First-principles data

## AuAg in R-3m
GGA-PBE results
formation energy: 0.0 eV atom⁻¹
expt.: Ag0.5Au0.5 (alloy, Fm-3m): formation enthalpy -0.95 kcal/mol (solid solution)

## LiIn₂Ge₂ in I4₁/amd
rSCAN results
remark: doubtful: it includes the strain energy of another functional's geometry
formation energy: 0.1 eV atom⁻¹

## Cs₂LiGaCl₆ in R-3m, constrained to the Cs₂LiScCl₆ lattice
GGA-PBEsol results
average nearest-neighbor distance: 2.648 Å
average distance from the Ga site to its 6 nearest neighbors: 2.389 Å

## ordered InGa₀.₅Al₀.₅O₃ in R3, (0001) plane strained biaxially by +1.6%
WC results
calculated bandgap: 1.5 eV

## Mn5CdSe in P4/mmm, +1.6% biaxial strain in the (001) plane
GGA-PBEsol results
net magnetic moment μ: 0.0 Bohr magnetons per atom

## Pd₅Al₃ in Pbam, +3% biaxial strain parallel to (010), zero out-of-plane strain
PET-OMat-S (machine-learned potential) results
strain energy Es: 25.20 meV atom⁻¹
average in-plane stress (tensile positive): 8.443 GPa

## ordered Si₀.₅Ge₀.₅ in P3m1
MACE-MPA-0 (machine-learned potential) results
G_VRH: 45.01 GPa
Young's modulus (Voigt–Reuss–Hill average): 113.4 GPa
elastic constant C11: 140.4 GPa
elastic constant C12: 53.91 GPa
elastic constant C13: 38.88 GPa
elastic constant C33: 163.4 GPa

## Sr₃VRhO₆ in R-3c
PBE+U results
highest spin magnetic moment among all atomic sites: 1.880 μB

## Zr₅CP₄ in R-3m, at 6 GPa
PET-OMat-S (machine-learned potential) results
average volume per atom: 17 Å³/atom

## TiCo₂Al in P4/mmm
DFT-LDA results
DOS near EF (about ±0.2 eV): 0.869 states/eV per atom
mean Fermi speed: 2.438 10⁵ m/s
highest spin magnetic moment among all atomic sites: 0.000 μB
expt.: TiCo2Al (Fm-3m): ordered moment 0.35 μB (for Co)

## ordered Cs₀.₅Li₀.₅Cl₀.₅I₀.₅ in R3m
GGA-PBE results
lowest optical-branch frequency at the BZ center (negative for an imaginary mode): -61.03 cm⁻¹
average ε∞: 3.038
n∞ (orientational average): 1.743
ne − no: 0.013

## W2TeO9 in Cmmm, -1.2% uniaxial strain along [001]
HSE06@PBE results
calculated bandgap: 2.3 eV

## ZrMoN2 in P-3m1
DFT-LDA results
average volume per atom: 11 Å³/atom

## Bi₂Sb₄Se₃Te₆, isolated sheet, under an in-plane biaxial strain of +1%
r²SCAN results
electron affinity (EA): 4.6 eV

## V₂Nb₄C₃ in P-3m1
PET-OMat-S (machine-learned potential) results
lowest optical-branch frequency at the BZ center (negative for an imaginary mode): 32.07 cm⁻¹

## LuZn₃PAs₂ in P-6m2, under uniaxial strain of -1% in the [0001] direction
PBEsol+U results
CBM effective mass: 0.11 m_e

## α-Si₃N₄, (11-20) plane strained biaxially by -0.5%
HSE06@PBE results
calculated lowest direct band-gap energy E_dir: 6.138 eV
expt.: unstrained Si3N4 (P31c): optical gap 5.6 eV (powder, diffuse reflectance edge)

## ZrSSe, isolated sheet, constrained to the SnSSe lattice
GGA-PBEsol results
electron affinity (EA): 5.3 eV

## BaSrZr2O6 in P4/mmm, +1.5% biaxial strain in the (001) plane
GGA-PBEsol results
remark: doubtful
harmonic average of the effective mass of holes over crystal directions: 1.254 m_e

## ZnN₂O₆ in Pa-3, uniaxially strained by +3% along [111], zero transverse strain
GGA-PBEsol results
harmonic average of the effective mass of holes over crystal directions: 3.509 m_e
strain energy Es: 1.653 meV atom⁻¹
uniaxial stress (+ tensile, − compressive): 2.216 GPa

## GeSiN₂O in Cm, under uniaxial strain of +0.5% in the [100] direction
PET-MAD-S 1.6 (machine-learned potential) results
average volume per atom: 13 Å³/atom

## CrFeO₃ in R-3, under uniaxial strain of +2.4% in the [0001] direction
GGA-PBE results
net magnetic moment μ: 0.4 Bohr magnetons per atom

## ordered CdS₀.₅Se₀.₅ in Pm
GGA-PBE results
calculated lowest direct band-gap energy E_dir: 0.810 eV

## Si5C3Ge2 in Imm2, at 3 GPa
r²SCAN results
DOS near EF (about ±0.2 eV): 0.159 states/eV per atom